| compound | space group | system | theory | remark | result | expt. |
|---|---|---|---|---|---|---|
| calcium acetylide | I4/mmm | at p = 6 GPa | PBEsol+D3(BJ) | - | volume per atom 14 Å³ per atom | CaC2 (P-1) at ambient pressure: volume = 16.32 Å³/atom (diffraction) |
| Cr<sub>2</sub>La<sub>2</sub>CSi<sub>2</sub> | I4/mmm | at p = 4 GPa | DFT-PBEsol | - | volume per atom 17 Å³ per atom | - |
| BiScNa<sub>2</sub>Se<sub>2</sub>S<sub>2</sub> | P2/m | - | DFT-PBEsol | doubtful | CBM effective mass 0.71 m_0 | - |
| Bi2Ir2O7 | Fd-3m | -1.5% biaxial strain in the (111) plane | DFT-r2SCAN | - | unit cell dimension a 10.30 angstrom; ρ 11.11 g cm⁻³; mean nearest-neighbour distance 2.067 angstrom; minimum distance from Ir to its nearest neighbors 1.999 angstrom; maximum distance from Ir to its first-shell neighbors 2.029 angstrom; lattice strain perpendicular to the (111) planes 1.351 % | unstrained Bi2Ir2O7 (cubic pyrochlore, Fd-3m): a = 10.325 Å (powder, quoted from earlier report) |
| Zn<sub>2</sub>RbI<sub>5</sub> | C2 | - | DFT-r2SCAN | - | CBM effective mass 0.38 m_0 | - |
| B-tantalum(V) oxide | C2/c | +1.5% [100] uniaxial strain | DFT-HSE06 | - | volume per atom 12 Å³ per atom | unstrained Ta2O5 (Pmmm): volume = 12.73 Å³/atom (diffraction) |
| C6H16ClN | P31c | - | rVV10 | - | volume per atom 8 Å³ per atom | volume = 8.60 Å³/atom (120 K, diffraction) |
| Cr<sub>4</sub>WZr | Pmma | in the unit cell of MoWCr<sub>4</sub> | DFT-PBEsol | - | theoretical energy gap 0.0 eV | - |
| Nb<sub>2</sub>Hf<sub>3</sub>C<sub>3</sub>N<sub>2</sub> | I4/mmm | - | SevenNet-0 (machine-learned potential) | - | volume per atom 12 Å³ per atom | - |
| ordered Sc<sub>0.4</sub>In<sub>0.4</sub>Ga<sub>0.2</sub>N | R-3m | - | DFT-HSE06 | - | volume per atom 11 Å³ per atom | - |
| GaV<sub>2</sub>S<sub>4</sub> | I4<sub>1</sub>/amd | - | DFT-r2SCAN | - | DOS within ~0.4 eV of E<sub>F</sub> 0.425 states/eV per atom; largest local magnetic moment (spin contribution) 2.061 Bohr magnetons | - |
| ZnAuAgSiS<sub>4</sub> | I-4 | -1% equibiaxial strain in (001) | DFT-PBEsol | - | strain energy per atom 0.900 meV atom⁻¹; direction-averaged in-plane stress σ<sub>ip</sub> (positive for tension) -0.672 GPa | - |